Simulation summary

| Compound | Symmetry | Case | Functional | Remark | Result | experimental value |
|---|---|---|---|---|---|---|
| Cd$_{5}$GdPt$_{2}$ | Immm | - | PBEsol with Hubbard-I f levels | - | calculated band gap in the Hubbard-I approximation (zero or set by a 4f level) 0.0 eV | - |
| InAlCl4 | Pnma | - | r²SCAN+rVV10 | - | net spin moment 0.00 μB/atom | - |
| CsO$_{6}$TeV | Ima2 | - | r²SCAN+U | - | volume per atom 14.3 Å^3/atom | - |
| Gd5Mn2O12 | C2/m | - | PBE | - | volume per atom 13.3 Å^3/atom | - |
| H$_{2}$MgMnO$_{4}$ | C2/c | - | PBE | - | net spin moment 0.00 μB/atom | - |
| olivine-type lithium lutetium orthosilicate | - | - | HSE06 | - | net spin moment 0.00 μB/atom | - |
| EuH$_{4}$Rh$_{2}$ | I4$_{1}$/a | - | r2SCAN | - | B$_{0}$ 99 GPa | - |
| BH$_{6}$LiZn | Cc | - | PBE | - | volume per atom 9.9 Å^3/atom | - |
| Li$_{4}$O$_{5}$Os | P-1 | - | r2SCAN | - | calculated smallest direct gap 0.31 eV | - |
| MnO$_{3}$Zn | R-3 | - | r²SCAN+U | - | density 5.72 g/cm³; formation energy with respect to competing phases 8 meV per atom | - |
| Co$_{2}$Si$_{3}$Ta$_{3}$ | Cmcm | - | r2SCAN | - | volume per atom 13.6 Å^3/atom | - |
| Bi (elemental bismuth) | Im-3m | no spin | r2SCAN | - | volume per atom 31.1 Å^3/atom | Bi (R-3m): volume = 35.07 Å³/atom (78 K, diffraction) |
| cubic perovskite O$_{3}$SrTc | - | double counting: following, kelvin: 600 | PBEsol+DMFT at 600 K | - | relative DMFT spectral weight of the magnetic ions at the poorer gap edge (taken as 0 for no gap or a gap set by a wide band) 71 % | - |
| AlHfNi | P-62m | - | r2SCAN | - | B$_{0}$ 158 GPa | - |
| Ni$_{3}$S$_{2}$Tl$_{2}$ | R-3m | - | r2SCAN | the magnetic order is undecided | net spin moment 0.06 μB/atom | - |
| CuNa$_{4}$Ni$_{3}$O$_{8}$ | C2/m | - | r²SCAN+U | - | enthalpy of formation -1.31 eV/atom | - |
| AlC$_{2}$LiO$_{6}$ | R-3 | - | HSE06 | - | calculated bandgap 6.80 eV | - |
| Rb$_{2}$Te$_{2}$ | P-62m | - | r²SCAN+rVV10 | - | elastic shear modulus 7 GPa; Young's modulus E 17 GPa | - |
| Co$_{4}$Mn$_{2}$SbSn | P4/mmm | - | r2SCAN | - | net spin moment 1.38 μB/atom | Co2MnSn0.5Sb0.5 (alloy, Fm-3m): saturation moment per atom = 1.315 μB (5 K, SQUID) |
| BaCu$_{3}$InS$_{4}$ | Ama2 | - | r2SCAN | - | enthalpy of formation -0.90 eV/atom | - |
| zinc-blende calcium monosulfide | - | - | r²SCAN+rVV10 | - | enthalpy of formation -2.13 eV/atom | CaS (Fm-3m): formation enthalpy = -480 kJ/mol (298 K) |
| CsNdS2 | P63/mmc | - | r²SCAN+rVV10 | - | enthalpy of formation -2.14 eV/atom | - |
| RbSe$_{3}$Ta | C2/m | no spin | r²SCAN+rVV10 | - | elastic shear modulus 17.7 GPa; Young's modulus E 44.7 GPa | - |
| La3Pt2 | R-3 | - | r2SCAN | - | density 9.58 g/cm³; formation energy with respect to competing phases 11 meV per atom; atomization energy per atom 5.68 eV/atom; electronic DOS g(E$_{F}$) 0.89 per eV per atom | - |
| EuNi4B4 | P42/n | - | PBE | - | enthalpy of formation -0.35 eV/atom | - |
| K2HfI6 | I4/m | - | DD-r²SCANH with spin-orbit coupling | - | calculated bandgap 3.57 eV | - |
| K$_{2}$O$_{4}$OsRb$_{2}$ | C2/m | - | r2SCAN | - | volume per atom 20.0 Å^3/atom | - |
| KIF$_{4}$ (potassium tetrafluoroiodate(III)) | I4/mcm | - | an optimally tuned hybrid (PBE-based, with a spin-orbit correction) | - | calculated direct–fundamental bandgap difference (optimally tuned hybrid functional) 0.01 eV | - |
| ordered K$_{0.5}$Na$_{0.5}$Se | P6$_{3}$/mmc | - | r²SCAN+rVV10 | - | density 3.07 g/cm³; formation energy with respect to competing phases 34 meV per atom; atomization energy per atom 2.90 eV/atom | - |
| Cd$_{3}$In$_{2}$O$_{12}$Si$_{3}$ | Ia-3d | - | HSE06 | - | calculated bandgap 3.92 eV | - |
| CuBr (copper monobromide) | P-3m1 | - | r²SCAN+rVV10 | - | enthalpy of formation -0.31 eV/atom | CuBr (F-43m): formation enthalpy = -108 kJ/mol (298 K) |
| Cl$_{9}$Rb$_{3}$W$_{2}$ | P6$_{3}$/mmc | - | HSEsol | - | volume per atom 26.9 Å^3/atom | - |